{"formula": "TaMo3S8", "sg": "No. 44", "xc": "r2SCAN+rVV10", "calculated band-gap energy [eV]": 0.00}
{"formula": "h-BN-type MgO", "case": "(11-20)-plane biaxial strain: -2.4%", "xc": "HSE06@PBE", "calculated band-gap energy [eV]": 5.03, "measured": "unstrained MgO (Fm-3m): band gap = 7.6 eV"}
{"formula": "cubic BaTiO3", "sg": "Pm-3m", "xc": "DFT (PBE)", "calculated band-gap energy [eV]": 1.73, "measured": "band gap = 3.41 eV (thermal gap from high-temperature equilibrium conductivity (above 600 C), conductivity minimum vs PO2)"}
{"formula": "AlTaO4", "sg": "Cmc21", "xc": "DFT-LDA", "calculated band-gap energy [eV]": 3.27}
{"formula": "K2Au2I3F3", "sg": "No. 42", "xc": "HSE06 hybrid DFT", "calculated band-gap energy [eV]": 0.78}
{"formula": "HfZrO4", "sg": "No. 4", "case": "(010)-plane biaxial strain: +3%", "xc": "DFT (PBE)", "calculated band-gap energy [eV]": 4.02}
{"formula": "Cs2Ge2Cl3Br3", "sg": "No. 115", "case": "same cell size and shape as Cs2Sn2Cl3Br3", "xc": "DFT (PBEsol)", "calculated band-gap energy [eV]": 1.35}
{"formula": "CdHgCa2S4", "sg": "P3m1", "xc": "revPBE", "calculated band-gap energy [eV]": 0.97}
{"formula": "quartz-type GeO2", "case": "(10-10)-plane biaxial strain: +1%", "xc": "HSE06@PBE", "calculated band-gap energy [eV]": 5.01, "measured": "unstrained GeO2 (hexagonal, quartz type, P3121): band gap = 6.6 eV"}
{"formula": "Al2PBi", "sg": "No. 156", "xc": "optB88-vdW", "calculated band-gap energy [eV]": 0.00}
{"formula": "cubic SrTiO3", "sg": "Pm-3m", "case": "on the lattice of BaTiO3", "xc": "WC", "calculated band-gap energy [eV]": 1.72, "measured": "unstrained SrTiO3 (Pm-3m): band gap = 3.2 eV (powder, photoelectrochemical photocurrent spectrum)"}
{"formula": "BiVSe4", "sg": "Cmcm", "xc": "HSEsol", "calculated band-gap energy [eV]": 0.45}